formula  symmetry  case  observed  method  result
hexagonal Na3Sb  -  -  -  WC  min. optical phonon freq. at Γ (imag. as negative) 50.32 cm^-1
cubic F6 Ni1 Rb2  Fm-3m, no. 225  -  a = 8.462 Å (diffraction)  DFT-PBEsol  a-axis length 8.396 angstrom; ρ_calc 3.857 g/cm3; mean nearest-neighbour (NN) spacing 2.055 angstrom; shortest bond length from F to its first coordination sphere 1.790 angstrom; longest F–neighbour distance in the first coordination sphere 1.790 angstrom
Zn2SSe  P3m1  +1% uniaxial strain along [11-20]  -  DFT (LDA)  energy difference ΔE with respect to the unstrained lattice 0.532 meV per atom; uniaxial stress σ (positive in tension) 0.915 GPa
trigonal As1 Ga1 In1 P1  P3m1, no. 156  -  -  PBE0  calculated min. direct gap 1.218 eV